| Crystal | Space group | System | Functional | Remark | Result | lab value |
|---|---|---|---|---|---|---|
| In$_{4}$V$_{2}$Ca | I4/mmm | - | DFT-PBEsol | not the ground state | near-Fermi-level density of states (DOS, window half-width ≈ 0.2 eV) 0.729 states/eV per atom; spin polarisation of the electronic states near the Fermi level -7.72 %; largest local magnetic moment (spin contribution) 0.403 μ_B | - |
| Sc$_{2}$GaB$_{2}$P$_{4}$N | Imm2 | - | DFT-r2SCAN | - | formation energy from the elements -0.66 eV per atom | - |
| SnInNi | F$\bar{4}$3m | - | DFT-PBEsol | - | V/N 19.3 Å3/atom | - |
| C13H16Ru | P212121 | - | PET-MAD-S 1.6+D3(BJ) (machine-learned potential) | - | V/N 8.3 Å3/atom | volume 8.90 Å³/atom (150 K, diffraction) |
| KLaIn2Cl6 | R3 | - | DFT-r2SCAN | doubtful | electron effective mass 6.73 mₑ | - |
| Zn2GaMg | Pmma | - | DFT-PBEsol | - | V/N 16.3 Å3/atom | - |
| La2Zn2Cu | C2/m | - | PBEsol+SOC | - | calculated bandgap energy 0.00 eV | - |
| C$_{17}$H$_{22}$B$_{10}$ | P$\bar{1}$ | at 6 GPa | rVV10 | doubtful: the cell isn't fully relaxed | V/N 7.3 Å3/atom | C17H22B10 (P-1) at ambient pressure: volume 9.63 Å³/atom (293 K, diffraction) |
| magnesium indium selenide | P$\bar{4}$2m | - | mBEEF | - | calculated direct band gap 1.834 eV | - |
| Cu$_{4}$FeV | Cmmm | - | DFT (LDA) | - | near-Fermi-level density of states (DOS, window half-width ≈ 0.4 eV) 0.735 states/eV per atom; largest local magnetic moment (spin contribution) 0.454 μ_B | - |
| ZrNa$_{2}$SeO$_{6}$ | R$\bar{3}$ | - | DFT-PBEsol | - | V/N 11.1 Å3/atom | - |
| AuMn$_{5}$ | P$\bar{6}$2m | - | DFT-r2SCAN | doubtful | single-crystal elastic constant C13 27.90 GPa; single-crystal elastic constant C44 44.53 GPa; largest local magnetic moment (spin contribution) 4.108 μ_B; Poisson's ratio (Hill) 0.275; polycrystalline longitudinal sound velocity 4.074 km s⁻¹; polycrystalline transverse sound velocity 2.270 km s⁻¹ | - |
| rock-salt TaC | Fm-3m | - | PET-MAD-S 1.6 (machine-learned potential) | - | formation energy from the elements -0.73 eV per atom | formation enthalpy -142.7 kJ/mol (298.15 K) |
| MgPb$_{3}$Se$_{4}$ | I4/mmm | - | MACE-MPA-0 (machine-learned potential) | - | V/N 28.2 Å3/atom | - |
| Tl$_{3}$AsS$_{3}$ | R3m | -1.6% biaxial strain in the (0001) plane | DFT-PBEsol | - | lowest zone-centre optic mode frequency (negative when imaginary) 26.50 cm-1 | - |
| Nb$_{6}$Ti$_{2}$Zr | C2/m | - | DFT-HSE06 | - | near-Fermi-level density of states (DOS, window half-width ≈ 0.2 eV) 1.083 states/eV per atom | - |
| vanadium(III) fluoride | C2/m | - | DFT (LDA) | - | magnetization M 0.50 μB/atom | - |
| C$_{11}$H$_{20}$N$_{2}$S$_{3}$ | P1 | - | M06-2X | - | calculated bandgap energy 5.98 eV | - |
| Mo$_{2}$Gd$_{2}$O$_{7}$ | C2/m | - | PBEsol+DMFT | - | largest long-lived d-shell local moment in the paramagnetic state 0.502 μ_B; largest instantaneous d-shell magnetic moment 1.678 μ_B | - |
| Y4Ir7Ge6 | Im-3m | - | PET-OMAD-S (machine-learned potential) | - | Hill-averaged shear modulus G$_{H}$ 94.96 GPa; polycrystalline Young's modulus (Hill) 239.7 GPa; single-crystal elastic constant C11 279.5 GPa; single-crystal elastic constant C12 111.7 GPa; single-crystal elastic constant C44 103.2 GPa; Poisson's ratio (Hill) 0.262 | - |
| AuTaBr6 | R-3 | at 8 GPa | RS-DDH | - | calculated bandgap energy 1.22 eV | - |
| C$_{12}$H$_{12}$Cl$_{4}$CuN$_{2}$ | P$\bar{1}$ | - | N12 | - | magnetization M 0.03 μB/atom | - |
| BeGa2Te4 | I-4 | +2% biaxial strain in the (001) plane | DFT-HSE06 | - | strain perpendicular to the (001) plane -1.614 % | - |
| carbon dioxide-III | Cmce | at 2 GPa | TASK | - | directional harmonic mean hole mass ⟨1/m$_{h}$*⟩⁻¹ 2.799 mₑ | - |
| Al$_{3}$CuNi$_{4}$ | Pmmm | - | DFT-PBEsol | doubtful: it relaxed to a cell whose proportions differ from the given one's by over 8% | lowest zone-centre optic mode frequency (negative when imaginary) 115.4 cm-1 | - |
| Lu$_{2}$SbO$_{2}$ | I4/mmm | - | DFT-r2SCAN | doubtful: it includes the strain energy of another functional's geometry | formation energy from the elements -2.92 eV per atom | - |
| Pd$_{3}$Fe$_{4}$ | I4/mmm | - | EAM (force field) | - | single-crystal elastic constant C44 91.48 GPa; Poisson's ratio (Hill) 0.388; polycrystalline longitudinal sound velocity 4.550 km s⁻¹; polycrystalline transverse sound velocity 1.948 km s⁻¹; Debye temperature from elastic constants 278.2 K | - |
| Co$_{5}$Ir$_{2}$ | R$\bar{3}$m | +0.75% biaxial strain in the (0001) plane | DFT-r2SCAN | - | near-Fermi-level density of states (DOS, window half-width ≈ 0.2 eV) 0.959 states/eV per atom; spin polarisation of the electronic states near the Fermi level -64.84 %; largest local magnetic moment (spin contribution) 1.982 μ_B | - |
| Rb2KAu3Bi2 | R-3m | - | PET-OMat-S (machine-learned potential) | without LO-TO splitting | maximum zone-center phonon frequency (no LO-TO splitting) 149 cm-1 | - |
| C$_{10}$H$_{10}$O$_{4}$Te$_{2}$ | P$\bar{1}$ | at 1 GPa | GW (G0W0 from r2SCAN) | - | calculated direct band gap 4.904 eV | - |
| benzene chromium tricarbonyl | P2$_{1}$/m | - | r2SCAN+D3(BJ) | - | V/N 10.7 Å3/atom | volume 11.10 Å³/atom (100 K, diffraction) |
| Ba3AsClBr2 | P4/mmm | - | PET-OMat-S (machine-learned potential) | - | lowest zone-centre optic mode frequency (negative when imaginary) 30.17 cm-1 | - |